Simulation summary

Within r2SCANh, PrRu4P12 (Im-3) is found to have an isotropic shear modulus of 116 GPa, an isotropic Young's modulus of 286 GPa, an isotropic Poisson's ratio of 0.238, an elastic constant C11 of 329 GPa, an elastic constant C12 of 108 GPa and an elastic constant C13 of 108 GPa.

In experiments on TmPO4 (I41/amd), the Young's modulus is 162 GPa (polycrystal, 98% dense) and the Poisson's ratio is 0.303 (polycrystal, 98% dense). Within LAK, TmPO4 (I41/amd) is found to have an isotropic shear modulus of 73.7 GPa, an isotropic Young's modulus of 192 GPa, an isotropic Poisson's ratio of 0.305, an elastic constant C11 of 303 GPa, an elastic constant C12 of 34.9 GPa and an elastic constant C13 of 112 GPa.

Experiment gives NdB6 (Pm-3m) a C11 of 469 GPa (single crystal, 200 K, ultrasonic) and a C12 of 73 GPa (single crystal, 200 K, ultrasonic). Within revTPSS, cubic NdB6 (Pm-3m) is found to have an isotropic shear modulus of 115 GPa, an isotropic Young's modulus of 284 GPa, an isotropic Poisson's ratio of 0.237, an elastic constant C11 of 481 GPa, an elastic constant C12 of 29.9 GPa and an elastic constant C13 of 29.9 GPa.

Experiment gives Y3Fe5O12 (Ia-3d) a shear modulus of 77.4 GPa (garnet, 298 K, Hill average of single-crystal stiffnesses), a Young's modulus of 200.5 GPa (polycrystal, 295 K), a Poisson's ratio of 0.294 (garnet, cubic, 293 K, Hill average of single-crystal constants, ultrasonic pulse), a C11 of 268 GPa (garnet, 298 K) and a C12 of 110.6 GPa (garnet, 298 K). cubic Y3Fe5O12 (Ia-3d) was studied in HSE06+D3, where its isotropic shear modulus equals 80.6 GPa, its isotropic Young's modulus equals 209 GPa, its isotropic Poisson's ratio equals 0.298, its elastic constant C11 equals 282 GPa, its elastic constant C12 equals 118 GPa and its elastic constant C13 equals 118 GPa.

Within r2SCAN+D3, orthorhombic CoP (Pnma) is found to have an isotropic shear modulus of 124 GPa, an isotropic Young's modulus of 311 GPa, an isotropic Poisson's ratio of 0.253, an elastic constant C11 of 400 GPa, an elastic constant C12 of 133 GPa and an elastic constant C13 of 120 GPa.

monoclinic Ca4GdO(BO3)3 (Cm) was studied in r2SCAN+D4, where its isotropic shear modulus equals 43.7 GPa, its isotropic Young's modulus equals 116 GPa, its isotropic Poisson's ratio equals 0.324, its elastic constant C11 equals 177 GPa, its elastic constant C12 equals 71.0 GPa and its elastic constant C13 equals 87.1 GPa.

As measured, MgSiO3 (R-3) has a shear modulus of 132 GPa (ilmenite, 298 K, Voigt-Reuss-Hill average), a Poisson's ratio of 0.24 (akimotoite), a C11 of 472 GPa (ilmenite structure, 298 K), a C12 of 168 GPa (ilmenite, single crystal) and a C13 of 70 GPa (ilmenite structure, 298 K). As measured, MgSiO3 (phase not stated) has a Young's modulus of 90 GPa (ceramic). Within r2SCAN+D3, akimotoite (MgSiO3) (R-3) is found to have an isotropic shear modulus of 138 GPa, an isotropic Young's modulus of 342 GPa, an isotropic Poisson's ratio of 0.238, an elastic constant C11 of 474 GPa, an elastic constant C12 of 155 GPa and an elastic constant C13 of 85.1 GPa.

In the lab, V3Si (Pm-3n) shows a Young's modulus of 213 GPa (ultrasonic), a Poisson's ratio of 0.298, a C11 of 233.6 GPa (single crystal, 77 K, ultrasonic) and a C12 of 151 GPa (single crystal, 77 K, ultrasonic). Within LAK, A15 V3Si is found to have an isotropic shear modulus of 88.7 GPa, an isotropic Young's modulus of 231 GPa, an isotropic Poisson's ratio of 0.301, an elastic constant C11 of 327 GPa, an elastic constant C12 of 127 GPa and an elastic constant C13 of 127 GPa.

In the lab, NaClO3 (P213) shows a shear modulus of 13.8 GPa (cubic, 298 K, Hill average of single-crystal constants, ultrasonic pulse), a Poisson's ratio of 0.277 (cubic, 298 K, Hill average of single-crystal constants, resonance), a C11 of 49.9 GPa (single crystal, 293 K, ultrasonic) and a C12 of 13.9 GPa (at 298 K, by ultrasonic pulse superposition, on a single crystal). Within vdW-DF-cx, NaClO3 (P213) is found to have an isotropic shear modulus of 14.0 GPa, an isotropic Young's modulus of 35.3 GPa, an isotropic Poisson's ratio of 0.261, an elastic constant C11 of 49.2 GPa, an elastic constant C12 of 12.3 GPa and an elastic constant C13 of 12.3 GPa.

As measured, BeO (P63mc) has a shear modulus of 162 GPa, a Young's modulus of 345 GPa (ceramic, 99.5% pure), a Poisson's ratio of 0.26 (ceramic, 99.5% BeO), a C11 of 470 GPa (bromellite), a C12 of 126.5 GPa (bromellite, single crystal) and a C13 of 88.48 GPa (wurtzite, single crystal, 298 K, adiabatic). bromellite (BeO) was studied in rev-vdW-DF2, where its isotropic shear modulus equals 157 GPa, its isotropic Young's modulus equals 379 GPa, its isotropic Poisson's ratio equals 0.205, its elastic constant C11 equals 438 GPa, its elastic constant C12 equals 119 GPa and its elastic constant C13 equals 83.3 GPa.

Within BLYP, huanzalaite (MgWO4) is found to have an isotropic shear modulus of 49.7 GPa, an isotropic Young's modulus of 132 GPa, an isotropic Poisson's ratio of 0.325, an elastic constant C11 of 203 GPa, an elastic constant C12 of 78.2 GPa and an elastic constant C13 of 85.0 GPa.

Measurements on HoPO4 (I41/amd) find a Young's modulus of 170 GPa (polycrystal, 98% dense) and a Poisson's ratio of 0.299 (polycrystal, 98% dense). Within r2SCAN+D3, zircon-type HoPO4 is found to have an isotropic shear modulus of 71.4 GPa, an isotropic Young's modulus of 187 GPa, an isotropic Poisson's ratio of 0.310, an elastic constant C11 of 311 GPa, an elastic constant C12 of 33.5 GPa and an elastic constant C13 of 106 GPa.

CdI2-type CoBr2 was studied in vdW-DF2, where its isotropic shear modulus equals 9.50 GPa, its isotropic Young's modulus equals 24.9 GPa, its isotropic Poisson's ratio equals 0.310, its elastic constant C11 equals 55.7 GPa, its elastic constant C12 equals 24.0 GPa and its elastic constant C13 equals 9.3 GPa.

tetragonal EuIrGe3 (I4mm) was studied in RPBE, where its isotropic shear modulus equals 40.1 GPa, its isotropic Young's modulus equals 104 GPa, its isotropic Poisson's ratio equals 0.297, its elastic constant C11 equals 150 GPa, its elastic constant C12 equals 42.1 GPa and its elastic constant C13 equals 59.7 GPa.

When PbF2 (Fm-3m) is measured, the shear modulus is 22.43 GPa (fluorite, 298 K, Hill average of single-crystal elastic constants, resonance), the Young's modulus is 60.6 GPa (β), the Poisson's ratio is 0.33 (β), the C11 is 88.8 GPa (fluorite, single crystal) and the C12 is 47.2 GPa (fluorite, single crystal). Within vdW-DF3-opt2, beta-PbF2 is found to have an isotropic shear modulus of 23.1 GPa, an isotropic Young's modulus of 62.6 GPa, an isotropic Poisson's ratio of 0.357, an elastic constant C11 of 108 GPa, an elastic constant C12 of 56.0 GPa and an elastic constant C13 of 56.0 GPa.

Measurements on ZnGa2O4 (Fd-3m) find a Young's modulus of 227 GPa (polycrystal). ZnGa2O4 spinel was studied in MS2, where its isotropic shear modulus equals 80.9 GPa, its isotropic Young's modulus equals 212 GPa, its isotropic Poisson's ratio equals 0.313, its elastic constant C11 equals 256 GPa, its elastic constant C12 equals 155 GPa and its elastic constant C13 equals 155 GPa.